DFT results

| formula | space group | system | theory | atomic volume [Å³ per atom] | expt. |
|---|---|---|---|---|---|
| SrxCa1−xWO4 (x = 0.9) | I4_1/a | configurationally random alloy | r2SCAN meta-GGA | 14.5 | - |
| BeTe1−xSex (x = 0.108) | F-43m | configurationally random alloy | r2SCAN meta-GGA | 22.0 | - |
| MgO | - | - | r2SCAN meta-GGA | 9.3 | volume = 9.31 Å³/atom (296 K, diffraction) |
| Lu2Ru1.75Ti0.25O7 | Fd-3m | configurationally random alloy | r2SCAN meta-GGA | 11.5 | - |
| MgNi2O4 | I4_1/amd | - | r2SCAN meta-GGA | 9.9 | - |
| YbBiCl6 | C2 | - | r2SCAN+rVV10 | 29.8 | - |
| CaGe2O5 | P-1 | - | r2SCAN meta-GGA | 11.4 | volume = 11.35 Å³/atom (diffraction) |
| Mg3TeSe2 | Cc | - | r2SCAN+rVV10 | 28.3 | - |
| MnxFe1−xSn2 (x = 0.25) | I4/mcm | configurationally random alloy | r2SCAN meta-GGA | 19.5 | - |
| ZnxCd1−xTiO3 (x = 0.5) | R-3 | configurationally random alloy | r2SCAN meta-GGA | 11.1 | - |
| Zn5TeSe4 | I-4m2 | - | r2SCAN meta-GGA | 23.8 | - |
| Sn0.242Zr0.758Se2 | P-3m1 | random alloy | r2SCAN+rVV10 | 26.0 | - |